Calculated properties

Cu4Al2InBS8 [C2]
functional: rMS-RPBEl
threshold energy for strong absorption (10 per micrometer): 2.658 eV
spectral reflectance at 589 nm: 24.99 %
refractive index at a wavelength of 589 nm: 2.993
589 nm extinction coefficient: 0.129
refractive index at a wavelength of 193 nm: 2.571
193 nm extinction coefficient: 1.597

BaInMgSr [F-43m], (1 1 0) face, 11.7 Å film
functional: hybrid DFT (HSE06)
remark: doubtful: it includes the strain energy of another functional's geometry
γ_surf: 0.43 J/m²

CdPb5S6 [C2/m], (1 0 0) face, 10.1 Å film
functional: MACE-MPA-0 (machine-learned potential)
γ_surf: 0.31 J/m²

Al7Sr3Zn2 [C2/m], neutral vacant Sr site (16-fold site), 36-atom cell, from the pure elements
functional: SevenNet-l3i5 (machine-learned potential)
formation energy E_f: 1.77 eV

cubic perovskite BaMoO3, Sc replacing Mo, 1 in 8
functional: DFT (LDA)
remark: doubtful: it includes the strain energy of another functional's geometry
substitution energy E_sub: -4.17 eV

Ag2BaCaZn2 [P-3m1], (11-20) face, 7.0 Å film
functional: HSEsol+SOC
near-Fermi-level density of states (DOS, window half-width ≈ 0.2 eV): 0.529 states/eV per atom

AuIn4Ni [P4/mmm], neutral In on the Au site, 24-atom cell
functional: optPBE-vdW
near-Fermi-level density of states (DOS, window half-width ≈ 0.4 eV): 0.420 states/eV per atom

AgCl3Na2 [I4/mmm], (0 0 1) face, 8.3 Å film
functional: N12-SX
calculated electronic band gap: 3.46 eV

AuPd2Sn4 [R-3m], (10-11) face, 7.5 Å film
functional: hybrid DFT (HSE06)
calculated electronic band gap: 0.00 eV

ordered W0.75Mo0.25Ru3 [Pmm2], neutral vacant Ru site (site 5 of 8), 32-atom cell, from the pure elements
functional: r²SCAN+SOC
remark: doubtful: it includes the strain energy of another functional's geometry
formation energy E_f: 2.73 eV

ordered GeS1.5Se0.5 [Cm]
functional: vdW-DF3-opt2
E_f: -0.34 eV atom⁻¹

N6Ti4VZr [P1], neutral vacant N site (next to 5 Ti and 1 V), 36-atom cell
functional: hybrid DFT (HSE06)
near-Fermi-level density of states (DOS, window half-width ≈ 0.4 eV): 0.312 states/eV per atom

Ir5V [Cmmm], (0 1 0) face, 11.4 Å film
functional: PET-MAD-S 1.6 (machine-learned potential)
γ_surf: 2.80 J/m²

ordered In0.8Al0.2Sb [F222], Mg replacing In (site 2 of 2), 1 in 12
functional: MACE-MPA-0 (machine-learned potential)
substitution energy E_sub: -0.23 eV

Fe2Mg [Fd-3m], Pb replacing Mg, 1 in 8
functional: DFT (LDA)
near-Fermi-level density of states (DOS, window half-width ≈ 0.4 eV): 1.029 states/eV per atom
spin polarization near EF: -15.38 %
net μ_spin per cell: 26.02 μ_B
largest atomic spin magnetic moment: 1.674 μ_B

gamma-InSe, two-dimensional (2D) nanosheet, 2 layers
functional: r²SCAN+rVV10
calculated electronic band gap: 1.46 eV
experiment: InSe (rhombohedral gamma, R3m): band gap = 1.34 eV (few layers, 12 nm, photoluminescence)

GaLa2Te [R-3m]
functional: DFT (PBEsol)
minimum optical phonon frequency ω_min at the Γ point (imaginary modes negative): 94.98 cm^-1

As2Ga3InSb2 [Cmm2]
functional: GAM
G_Hill: 28.52 GPa
VRH Young's modulus: 69.42 GPa
Poisson's ratio from the Hill-averaged bulk and shear moduli: 0.217
empirical-model Hv: 4.307 GPa

LaGe [P21/m]
functional: hybrid DFT (HSE06)
near-Fermi-level density of states (DOS, window half-width ≈ 0.4 eV): 0.605 states/eV per atom

Cu3GaMg2 [P63/mmc]
functional: PET-OMat-S (machine-learned potential)
K0: 89 GPa

Hf2MgO5 [Cmcm]
functional: DFT (r2SCAN)
remark: doubtful
conduction-band effective mass: 0.51 m0

HfNb2Ta2, film with its surfaces parallel to the (0001) planes, about 10 Å thick (on the ordered crystal's own axes), with Ti for the outermost Ta
functional: rev-vdW-DF2
net magnetization: 0.14 μ_B/atom

Co2NbRh [P4/mmm], neutral Nb on the Rh site, 32-atom cell
functional: DFT (r2SCAN)
near-Fermi-level density of states (DOS, window half-width ≈ 0.4 eV): 0.799 states/eV per atom

Al3Cu8GaNb4 [I4/mmm]
functional: DFT (PBEsol)
volume: 13.7 Å3/atom